Simulation summary

Ge5C (space group P3m1) by DFT-HSE06 (remark: without LO-TO splitting) => highest-frequency Γ mode without LO–TO splitting 650 cm^-1
Be<sub>2</sub>Si<sub>2</sub>PSb<sub>3</sub> (space group No. 5) by PBEsol0+SOC (remark: without LO-TO splitting) => highest-frequency Γ mode without LO–TO splitting 580 cm^-1
BiO2 (space group C2/c), +3% uniaxial strain along [001], other dimensions held by DFT-PBEsol => calculated bandgap 1.15 eV [observed: unstrained BiO2 (C2/c): optical gap 2.0 eV (at an unstated temperature)]
Ga<sub>2</sub>AuCu<sub>3</sub>Ca<sub>4</sub> (space group No. 8), +2% isotropic strain within the (001) plane by DFT-r2SCAN => largest Au–ligand distance in the first coordination shell 3.175 Å, relative change in the (001) interplanar spacing -0.886 %
Ti2NbSn (space group Ama2) by MACE-MPA-0 (machine-learned potential) (remark: without LO-TO splitting) => highest-frequency Γ mode without LO–TO splitting 271 cm^-1
Al4N2PSb (space group Pm), +1.5% uniaxial strain along [001] by DFT-HSE06 => calculated bandgap 0.00 eV
ZrSc<sub>4</sub>Mg<sub>3</sub> (space group No. 123) by DFT-PBEsol => ΔH<sub>f</sub> -0.03 eV/atom
Ag<sub>2</sub>MgGeSSe<sub>3</sub> (space group No. 8) by BLYP => volume 27.3 Å^3/atom
AuBO<sub>2</sub> (space group No. 15) by HSE06+D3 => density 7.422 g/cm³, average nearest-neighbor distance ⟨d<sub>NN</sub>⟩ 1.623 Å, lattice constant a 5.952 Å, unit cell dimension b 9.380 Å, unit-cell edge length c 4.087 Å, β (conventional cell) 109.9 degrees
Co<sub>2</sub>ScYMg (space group No. 119) by DFT-HSE06 => density of states N(E) averaged over approximately E<sub>F</sub> ± 0.2 eV 0.390 states/eV per atom
Ag4SnSb (space group P4/mmm), +1% biaxial strain in the (110) plane by PET-MAD-S 1.6 (machine-learned potential) => E<sub>strained</sub> − E<sub>unstrained</sub> 1.122 meV/atom, average in-plane normal stress (+ tensile, − compressive) 0.891 GPa
HfSe<sub>2</sub> (space group No. 166), -1.5% isotropic strain within the (0001) plane by HSE06+D3 => lattice constant a 3.681 Å, unit-cell edge length c 19.59 Å, density 7.291 g/cm³, average nearest-neighbor distance ⟨d<sub>NN</sub>⟩ 2.648 Å, minimum first-shell coordination distance d<sub>min</sub> of Se 2.648 Å, largest Se–ligand distance in the first coordination shell 2.648 Å [observed: unstrained HfSe2 (P-3m1): density 7.46 g/cm³]
InSb (space group No. 141) by r2SCAN+D3(BJ)-ATM (remark: doubtful) => Fermi-surface average of v<sub>F</sub> 11.32 10⁵ m/s
MgSiO3 post-perovskite (space group Cmcm) by r2SCAN+D3(BJ) => volume 8.0 Å^3/atom [observed: MgSiO3 (Pbca): volume 10.42 Å³/atom (diffraction)]
IrCu2Al (space group I4/mmm), on the lattice of NiCu2Al by DFT-r2SCAN => average nearest-neighbor distance ⟨d<sub>NN</sub>⟩ 2.488 Å, average distance from the Ir site to its 12 nearest neighbors 2.547 Å
Na2O (space group Fm-3m) by DFT (LDA) => calculated E<sub>g</sub> (direct) 2.044 eV
ordered Sr<sub>0.5</sub>Ca<sub>0.5</sub>Cl (space group No. 166) by DFT-r2SCAN => ΔH<sub>f</sub> -1.93 eV/atom
AlSc2In (space group P4/mmm) by DFT-PBEsol => volume 20.3 Å^3/atom
BaCsP (space group No. 129) by PET-OMat-S+D3(BJ) (machine-learned potential) => second-order elastic constant C<sub>44</sub> 4.61 GPa, ν<sub>H</sub> 0.331, longitudinal wave speed c<sub>L</sub> in a polycrystal 2.713 km s⁻¹, transverse sound velocity v<sub>t</sub> of the polycrystalline aggregate 1.365 km s⁻¹, Θ<sub>D</sub> (elastic) 130.4 K
α-ZrSi by DFT-r2SCAN => density of states N(E) averaged over approximately E<sub>F</sub> ± 0.2 eV 0.237 states/eV per atom, VRH shear modulus G 99.15 GPa, E<sub>Hill</sub> 243.5 GPa, energy per atom referenced to the Cmcm structure -1.02 meV/atom, ν<sub>H</sub> 0.228, longitudinal wave speed c<sub>L</sub> in a polycrystal 7.081 km s⁻¹
CdYCsCl<sub>6</sub> (space group No. 149) by PET-OMAD-S+D3(BJ) (machine-learned potential) => softest optical mode frequency at q = 0 (negative if unstable) 29.14 cm^-1
Pt<sub>3</sub>Fe (space group No. 139) by OFR2 => magnetic moment 0.98 μB per atom [observed: Fe0.25Pt0.75 (alloy, Fm-3m): saturation moment per atom 0.94 μB (4.2 K, magnetization)]
Ga7P3AsSb3 (space group R3m) by DFT-PBEsol => volume 24.0 Å^3/atom
Sn<sub>2</sub>CdPbTe<sub>4</sub> (space group No. 12) by PET-OMat-S (machine-learned potential) => B<sub>0</sub> 40 GPa
HgCs<sub>2</sub>Te<sub>2</sub> (space group No. 139) by r2SCAN+D3(BJ) => ΔH<sub>f</sub> -0.89 eV/atom
YPtGe3 (space group I4mm) by DFT-PBEsol => softest optical mode frequency at q = 0 (negative if unstable) 54.34 cm^-1, ab-plane electron-phonon resistivity at room temperature 35.52 micro-ohm cm, c-axis resistivity due to electron-phonon scattering at room temperature 98.58 micro-ohm cm, electron-phonon mass enhancement parameter λ 0.808, electronic mean free path at room temperature 4.489 nm
Y<sub>2</sub>Ge<sub>2</sub>O<sub>7</sub> (space group No. 12), under biaxial strain of +2% in the (001) plane, other dimensions fixed by G0W0+BSE => n<sub>BSE</sub>(589 nm) 1.873 [observed: unstrained Y2Ge2O7 (P41212): refractive index 1.84]
LuScS2BrCl (space group Pmm2) by r2SCAN+D3(BJ) (remark: without LO-TO splitting) => highest-frequency Γ mode without LO–TO splitting 339 cm^-1
Au<sub>5</sub>Ti (space group No. 65) by DFT (LDA) => magnetic moment 0.06 μB per atom
SnSe (space group No. 156) by r2SCAN+rVV10 => density 5.397 g/cm³, average nearest-neighbor distance ⟨d<sub>NN</sub>⟩ 2.749 Å, lattice constant a 3.925 Å, unit-cell edge length c 4.559 Å, average distance from the Se site to its 3 nearest neighbors 2.749 Å [observed: SnSe (Pnma): density 6.179 g/cm³]
As<sub>2</sub>Te<sub>5</sub> (space group No. 12) by HSE06+D3(BJ) => volume 28.5 Å^3/atom
HgCdSTe (space group No. 25), +0.8% isotropic strain within the (001) plane by WC => E<sub>strained</sub> − E<sub>unstrained</sub> 0.432 meV/atom, average in-plane normal stress (+ tensile, − compressive) 0.285 GPa